{"formula": "hexagonal Ta2PtAl3", "sg": "No. 194", "xc": "r2SCAN+rVV10", "electronic DOS in a window of about ±0.4 eV centered on the Fermi energy [states/eV per atom]": 0.354}
{"formula": "NaLi2H3I2ClBr3", "sg": "P1", "xc": "PET-OMat-S+D3(BJ) (machine-learned potential)", "formation energy from the elements [eV atom⁻¹]": -1.04}
{"formula": "Cu2In", "sg": "Cmcm", "case": "at 4 GPa", "xc": "r2SCAN", "volume [Å³/atom]": 14.4}
{"formula": "monoclinic CaNb2O6", "sg": "No. 12", "xc": "r2SCAN", "remark": "without LO-TO splitting", "highest Γ-point phonon frequency [1/cm]": 862, "measured": "CaNb2O6 (Pbcn): highest zone-centre phonon 904 cm⁻¹ (powder, FT-Raman at room temperature)"}
{"formula": "Ba2ScSnO6", "sg": "Fm-3m", "xc": "LDA", "volume [Å³/atom]": 13.8}
{"formula": "rhombohedral Sn2AsSe", "sg": "No. 166", "xc": "SevenNet-0 (machine-learned potential)", "volume [Å³/atom]": 25.8}
{"formula": "cubic MnAl", "sg": "No. 221", "xc": "LDA", "remark": "without LO-TO splitting", "highest Γ-point phonon frequency [1/cm]": 356}
{"formula": "Cs4Cu4Te3Se", "sg": "Cm", "xc": "PBEsol", "transverse acoustic velocity vT in polycrystalline form [km s⁻¹]": 1.074, "elastic Debye temperature θD [K]": 105.6}
{"formula": "tetragonal Au2AgZn", "sg": "No. 123", "case": "pressurized to 6 GPa", "xc": "r2SCAN", "remark": "doubtful: two programs disagree under PBEsol", "cell length a [Å]": 2.972, "unit-cell edge length c [Å]": 7.171}
{"formula": "orthorhombic Mn5Hg2S6Se", "sg": "No. 44", "xc": "PBEsol", "remark": "not the ground state", "calculated bandgap [eV]": 0.00}
{"formula": "tetragonal Rb2AsBr5", "sg": "No. 107", "xc": "r2SCAN", "mass per unit volume [g/cm³]": 3.626, "average nearest-neighbor distance ⟨dNN⟩ [Å]": 2.834, "cell length a [Å]": 7.919, "unit-cell edge length c [Å]": 9.426, "average distance from Rb to its 10 nearest neighbors [Å]": 3.722}
{"formula": "rhombohedral InGa4N3As2", "sg": "No. 160", "xc": "PBEsol", "remark": "without LO-TO splitting", "highest Γ-point phonon frequency [1/cm]": 610}